DFT results

Calculations on chalcopyrite copper aluminium ditelluride (0.5 GPa) with TASK yield a calculated band gap of 2.2 eV. As measured, CuAlTe2 (I-42d) at ambient pressure has a band gap of 2.06 eV (approximate). With SG4, we obtain for S1 Te4 Zn5 (space group I-4) a calculated band gap of 1.3 eV. Calculations on Mg1 Rh2 Ta1 (space group Fm-3m) with r²SCAN (remark: without LO-TO splitting) yield a highest zone-center phonon frequency of 313 cm-1. Calculations on zinc-blende ZnS with PBEsol+D3(BJ) yield a volume of 19 Å³/atom. Measurements on ZnS (F-43m) find a volume of 19.84 Å³/atom (diffraction). Calculations on Ba2CdSbO6 (space group Fm-3m) with vdW-DF2 yield a formation energy of -2.1 eV/atom. Calculations on Be1 Na1 Sb1 (space group P63/mmc) with PET-MAD-S 1.6 (machine-learned potential) yield a volume of 23 Å³/atom. When Be1 Na1 Sb1 (P63/mmc) is measured, the volume is 23.10 Å³/atom (diffraction). Calculations on Ca2 Te3 Zn1 (space group P-3m1) with r²SCAN yield a lowest optical phonon at the zone centre (negative if imaginary) of 22.53 cm⁻¹, a mean electronic relative permittivity of 7.790 and a long-wavelength refractive index (mean over directions) of 2.791. With r²SCAN, we obtain for antimonic oxide (space group C2/c) (remark: without LO-TO splitting) a highest zone-center phonon frequency of 863 cm-1. With EV93, we obtain for Ag1 Cu1 Mg1 Sn1 Te4 (space group I-4) a mean electron effective mass of 0.08 m_e. Calculations on AgZn3 (space group I4/mmm) with HSE yield a calculated band gap of 0.0 eV. When Ag0.25Zn0.75 (alloy, P63/mmc) is measured, the band gap is 0 eV (a metal, no gap). With GGA-PBEsol, we obtain for Bi1 Ga1 O6 Zn2 (space group R3) (remark: without LO-TO splitting) a highest zone-center phonon frequency of 609 cm-1. With GGA-PBEsol, we obtain for bismuth oxyselenide (space group I4/mmm) (2.5 GPa) an elastic constant C33 of 143.2 GPa, an elastic constant C44 of 27.43 GPa, a Poisson's ratio (Hill average) of 0.317, a longitudinal speed of sound in a polycrystal of 3.962 km/s, a transverse speed of sound in a polycrystal of 2.050 km/s and an elastic Debye temperature of 261.9 K. Measurements on Bi2O2Se (I4/mmm) at ambient pressure find a Poisson's ratio of 0.36, a longitudinal speed of sound of 3541 m/s and a transverse speed of sound of 1637 m/s.